Cd2SnSiN4 (Pmn21) was studied in HSE06, where its maximum directional lattice thermal conductivity κ_lat at room temperature (BTE with HSE06 force constants) equals 25.09 W/m-K.
Within r2SCAN+D4, beta-GeSe2 (P21/c) is found to have a magnetic moment of 0.00 Bohr magnetons per atom.
Within r2SCAN+rVV10, BaCu2As2 (I4/mmm) is found to have a formation energy per atom of -0.63 eV atom⁻¹.
A (001) slab of Ba5Sb2O2 (P4/mmm, #123) was studied in r2SCAN+rVV10 (remark: may be polar), where its E_surf equals 0.67 J/m2.
Within derived from displacements and Berry phases for the dielectric response (r2SCAN), Y13Gd3O24 (P1, #1) is found to have a mean wavenumber of the polar vibrational modes of 308 cm^-1.
Within r2SCAN, MnTb2C4 (Ibam, #72) is found to have a bulk modulus K of 122 GPa.
When CdP2 (P43212) is measured, the thermal conductivity is 15 W/(m K) (single crystal, 300 K). CdP2 (cadmium diphosphide) (Pna21, #33) was studied in HSE06, where its lattice contribution to the a-axis thermal conductivity at room temperature (HSE06 + BTE) equals 9.75 W/m-K, its lattice thermal conductivity along the b axis at room temperature from the Boltzmann transport equation with HSE06 equals 9.69 W/m-K, its κ_L,c (300 K, BTE, HSE06) equals 11.13 W/m-K, its Λ_50 at room temperature (phonon BTE, HSE06) equals 350.3 nm, its directionally averaged lattice thermal conductivity κ_L of the isotopically pure crystal at room temperature from the HSE06 phonon BTE equals 10.40 W/m-K and its 4-phonon scattering normalised by total scattering for heat-transporting modes at room temperature (phonon Boltzmann equation, HSE06 hybrid DFT) equals 7.8 %.
AcOCl (P4/nmm) was studied in r2SCAN, where its formation energy per atom equals -3.52 eV atom⁻¹.